{"formula": "intermetallic FeCo3", "sg": "Cmmm, no. 65", "case": "+1.5% uniaxial strain along [001]", "xc": "PBE", "net magnetic moment μ [μB/atom]": 1.84}
{"formula": "intermetallic CoFe", "sg": "P-6m2, no. 187", "xc": "SCAN", "remark": "doubtful: it includes the strain energy of another functional's geometry", "ΔEf [eV per atom]": 0.50}
{"formula": "cubic perovskite cesium tin bromide", "case": "at 0.5 GPa", "xc": "PBE+D3", "CBM effective mass [m0]": 0.10}
{"formula": "WSeTe", "sg": "P-3m1, no. 164", "xc": "HSE06@PBE", "calculated E_gap [eV]": 0.96}
{"formula": "Sn4SSe2Te", "sg": "Pm, no. 6", "xc": "rev-vdW-DF2", "mean atomic volume [Å3/atom]": 28.1}
{"formula": "GeRuSe4", "sg": "Cmmm, no. 65", "case": "at 0.5 GPa", "xc": "PBE", "calculated E_gap [eV]": 0.00}
{"formula": "CrB-type calcium monosilicide", "sg": "Cmcm, no. 63", "case": "at 2 GPa", "xc": "PBE", "remark": "doubtful", "avg. Fermi velocity vF [10⁵ m/s]": 3.432}
{"formula": "CuPt-ordered In0.5Ga0.5Sb", "xc": "LDA", "remark": "doubtful", "N(E) within ~0.2 eV of EF [states/eV per atom]": 0.026}
{"formula": "K6TaNbSe16", "sg": "C2", "case": "+2% biaxial strain in the (001) plane, other dimensions held", "xc": "SevenNet-0 (machine-learned potential)", "strain energy Es [meV atom⁻¹]": 1.477, "average of the two in-plane principal stresses (tension taken as positive) [GPa]": 0.370}
{"formula": "intermetallic BaMg2Bi2", "sg": "P-3m1, no. 164", "case": "+1.5% biaxial strain in the (0001) plane", "xc": "r2SCAN+rVV10", "strain energy Es [meV atom⁻¹]": 3.567, "average of the two in-plane principal stresses (tension taken as positive) [GPa]": 1.101}
{"formula": "iron cobalt oxide (FeCoO2)", "sg": "P3m1, no. 156", "xc": "MACE-MPA-0 (machine-learned potential)", "B0 [GPa]": 173}
{"formula": "vanadium tin sulfide (VSn3S8)", "case": "two-dimensional structure, +3% biaxial strain in its plane", "xc": "RPBE", "remark": "doubtful: the cells may be in different spin or electronic states, so their differences needn't come from the stated change", "net magnetic moment μ [μB/atom]": 0.08}
{"formula": "indium gallium aluminum phosphide (In2GaAl2P5)", "sg": "Imm2, no. 44", "xc": "LDA", "calculated direct gap Eg,dir [eV]": 1.394}
{"formula": "intermetallic LiY3Pd2Zn2", "sg": "R-3m, no. 166", "xc": "WC", "N(E) within ~0.2 eV of EF [states/eV per atom]": 1.052}
{"formula": "Al2NP", "sg": "R3m, no. 160", "xc": "PBE+D3", "remark": "without LO-TO splitting", "highest-frequency Γ mode without LO–TO splitting [cm^-1]": 640}
{"formula": "SrRuO3", "sg": "I4/mcm", "case": "+0.5% biaxial strain in the (110) plane", "experiment": "SrRuO3 (Pnma): ordered moment 1.4 μB (for Ru, at a low temperature, by neutron diffraction, on a powder)", "xc": "r2SCAN", "N(E) within ~0.2 eV of EF [states/eV per atom]": 0.261, "spin polarisation near the Fermi level [%]": -84.49, "largest atomic spin magnetic moment [Bohr magnetons]": 1.436, "strain energy Es [meV atom⁻¹]": 0.669, "average of the two in-plane principal stresses (tension taken as positive) [GPa]": 1.939}